Calculated properties

compound; space group; case; theory; result; observed
Li; Im-3m; -; DFT-PBEsol; "ρ_calc 0.572 g cm⁻³; mean NN distance 2.969 angstrom; unit-cell parameter a 3.428 angstrom; mean bond length between the Li site and its 8 nearest neighbours 2.969 angstrom"; density = 0.534 g/cm³ (at STP), a = 3.5 Å (bcc, 298 K)
C15 LaNi₂; -; under biaxial strain of -4.5% in the (001) plane; DFT-PBE; "ρ_calc 8.796 g cm⁻³; mean NN distance 2.644 angstrom; shortest Ni–X distance (X in the first shell) 2.490 angstrom; largest Ni–ligand distance in the first coordination shell 2.628 angstrom; strain perpendicular to the (001) plane 5.785 %"; -
Ag1 Al1 Cd2 S4; Pmn2₁; -; DFT-PBEsol; "ρ_calc 4.460 g cm⁻³; mean NN distance 2.355 angstrom; unit-cell parameter a 8.047 angstrom; b-axis lattice constant 6.867 angstrom; lattice parameter c 6.575 angstrom; mean bond length between the Al site and its 4 nearest neighbours 2.262 angstrom"; -
Cu1 Sn3; P4/mmm; -; DFT-PBEsol; "ρ_calc 7.860 g cm⁻³; mean NN distance 2.943 angstrom; unit-cell parameter a 3.221 angstrom; lattice parameter c 8.548 angstrom; mean bond length between the Sn site and its 12 nearest neighbours 3.230 angstrom"; -
Cr1 O6 Pb2 Ti1; P4/mmm; -; DFT (LDA); "ρ_calc 8.972 g cm⁻³; mean NN distance 2.060 angstrom; unit-cell parameter a 3.835 angstrom; lattice parameter c 7.681 angstrom; mean bond length between the Cr site and its 6 nearest neighbours 1.904 angstrom"; -
Ge1 Hf1 O4; I4₁md; -; DFT-PBE; "ρ_calc 7.686 g cm⁻³; mean NN distance 1.935 angstrom; unit-cell parameter a 6.629 angstrom; lattice parameter c 6.196 angstrom; mean bond length between the Ge site and its 6 nearest neighbours 1.957 angstrom"; -
MgZnO2; P3m1; -; DFT-PBEsol; "ρ_calc 4.270 g cm⁻³; mean NN distance 1.971 angstrom; unit-cell parameter a 3.265 angstrom; lattice parameter c 5.125 angstrom; shortest Zn nearest-neighbor distance 1.976 angstrom"; -
S4 Sn1 V1; Cmmm; -; DFT-PBEsol; "ρ_calc 4.089 g cm⁻³; mean NN distance 2.373 angstrom; unit-cell parameter a 8.042 angstrom; b-axis lattice constant 8.059 angstrom; lattice parameter c 3.733 angstrom; mean bond length between the V site and its 6 nearest neighbours 2.349 angstrom"; -
H1 Lu1 O2; Pmn2₁; -; DFT-r2SCAN; "ρ_calc 7.943 g cm⁻³; mean NN distance 1.462 angstrom; unit-cell parameter a 3.391 angstrom; b-axis lattice constant 4.782 angstrom; lattice parameter c 5.363 angstrom; mean bond length between the Lu site and its 6 nearest neighbours 2.246 angstrom"; -
Cu1 Fe1; P-6m2; -; DFT-PBEsol; "ρ_calc 8.848 g cm⁻³; mean NN distance 2.473 angstrom; unit-cell parameter a 2.473 angstrom; lattice parameter c 4.230 angstrom; mean bond length between the Cu site and its 12 nearest neighbours 2.513 angstrom"; -
Hf2WS3Te3; Cm; -; rev-vdW-DF2; "ρ_calc 7.923 g cm⁻³; mean NN distance 2.595 angstrom; unit-cell parameter a 18.69 angstrom; b-axis lattice constant 3.588 angstrom; lattice parameter c 6.374 angstrom; lattice parameter β (conventional cell) 90.34 degrees"; -
ZrAl; P4/mmm; -; DFT-PBE; "ρ_calc 5.077 g cm⁻³; mean NN distance 2.997 angstrom; unit-cell parameter a 3.046 angstrom; lattice parameter c 4.166 angstrom; mean bond length between the Zr site and its 12 nearest neighbours 3.013 angstrom"; ZrAl (Cmcm): density = 5.02 g/cm³ (X-ray density, Guinier X-ray diffraction)
Si3 W2; Fmmm; -; DFT-PBE; "ρ_calc 10.17 g cm⁻³; mean NN distance 2.572 angstrom; unit-cell parameter a 3.298 angstrom; b-axis lattice constant 4.471 angstrom; lattice parameter c 20.02 angstrom; mean bond length between the Si site and its 14 nearest neighbours 2.870 angstrom"; -
Nb1 Ni1 Si1; F-43m; -; DFT (LDA); "ρ_calc 6.872 g cm⁻³; mean NN distance 2.416 angstrom; unit-cell parameter a 5.579 angstrom; mean bond length between the Nb site and its 4 nearest neighbours 2.416 angstrom"; -
In4ScAlN6; P3m1; -; DFT-PBEsol; "ρ_calc 5.908 g cm⁻³; mean NN distance 2.070 angstrom; unit-cell parameter a 3.456 angstrom; lattice parameter c 16.72 angstrom; mean bond length between the Sc site and its 4 nearest neighbours 2.084 angstrom"; -
cubic perovskite CsCdF₃; -; -; DFT-PBEsol; "ρ_calc 5.632 g cm⁻³; mean NN distance 2.418 angstrom; unit-cell parameter a 4.467 angstrom; mean bond length between the Cd site and its 6 nearest neighbours 2.233 angstrom"; density = 5.639 g/cm³ (perovskite (cubic), 298 K, X-ray), a = 4.465 Å (295 K, X-ray diffraction)
Cr1 N4 Nb1 W2; P3m1; -; DFT-r2SCAN; "ρ_calc 12.04 g cm⁻³; mean NN distance 2.130 angstrom; unit-cell parameter a 2.840 angstrom; lattice parameter c 22.45 angstrom; mean bond length between the Nb site and its 6 nearest neighbours 2.228 angstrom"; -
Ba1 O6 Pb2 Sr1; P4/mmm; -; DFT-r2SCAN; "ρ_calc 7.855 g cm⁻³; mean NN distance 2.302 angstrom; unit-cell parameter a 4.268 angstrom; lattice parameter c 8.534 angstrom; mean bond length between the Pb site and its 6 nearest neighbours 2.134 angstrom"; -
ZnIn; P-6m2; -; DFT-PBE; "ρ_calc 6.722 g cm⁻³; mean NN distance 2.938 angstrom; unit-cell parameter a 3.449 angstrom; lattice parameter c 4.321 angstrom; mean bond length between the Zn site and its 12 nearest neighbours 3.194 angstrom"; -
Cl8 Li6 Ni1; Fm-3m; -; DFT-PBE; "ρ_calc 2.358 g cm⁻³; mean NN distance 2.499 angstrom; unit-cell parameter a 10.26 angstrom; mean bond length between the Ni site and its 6 nearest neighbours 2.422 angstrom"; a = 10.235 Å (powder, X-ray diffraction)
Ge1 Hf3 O8; Pmmm; -; DFT-PBEsol; "ρ_calc 8.705 g cm⁻³; mean NN distance 2.009 angstrom; unit-cell parameter a 3.130 angstrom; b-axis lattice constant 6.663 angstrom; lattice parameter c 6.733 angstrom; mean bond length between the Hf site and its 6 nearest neighbours 2.060 angstrom"; -
Al1 B1 P2; R3m; -; DFT-PBE; "ρ_calc 2.557 g cm⁻³; mean NN distance 2.090 angstrom; unit-cell parameter a 3.537 angstrom; lattice parameter c 17.93 angstrom; mean bond length between the B site and its 4 nearest neighbours 2.094 angstrom"; -
Al2 N7 Sc5; C2/m; -; DFT-PBE; "ρ_calc 4.163 g cm⁻³; mean NN distance 2.137 angstrom; unit-cell parameter a 10.35 angstrom; b-axis lattice constant 3.128 angstrom; lattice parameter c 9.329 angstrom; lattice parameter β (conventional cell) 95.56 degrees"; -
NbW; P3m1; -; DFT-r2SCAN; "ρ_calc 13.20 g cm⁻³; mean NN distance 2.731 angstrom; unit-cell parameter a 3.057 angstrom; lattice parameter c 12.90 angstrom; mean bond length between the Nb site and its 12 nearest neighbours 2.938 angstrom"; -